{"compound": "ordered Mg0.5Zn0.5O", "space_group": "#129", "system": "-1.5% [100] uniaxial strain", "measured": "Mg0.5Zn0.5O (alloy, P63mc): band gap 4.5 eV (film)", "method": "GGA-PBEsol", "theoretical band gap [eV]": 1.91}
{"compound": "ZnSrO2", "space_group": "#152", "measured": "ZnSrO2 (Pnma): band gap 3.95 eV (nanostructure, optical absorption edge)", "method": "M06-SX", "theoretical band gap [eV]": 4.11}